Task: estimate the r2SCAN meta-GGA result for Cs$_{2}$AgAlF$_{6}$ (Fm$\bar{3}$m, no. 225).
Answer: volume 16.4 Å³ per atom

Task: estimate the HSE06+D3 result for GeSeS (P2$_{1}$/c, no. 14).
Answer: volume 24.5 Å³ per atom

Q: What does r2SCAN meta-GGA give for HgBeS$_{2}$ (I$\bar{4}$2d, no. 122)?
A: The volume is 19.2 Å³ per atom.

Task: estimate the r2SCAN+U result for FeAlF5 (Immm).
Answer: volume 11.8 Å³ per atom
Experiment gives it a volume of 11.71 Å³/atom (diffraction).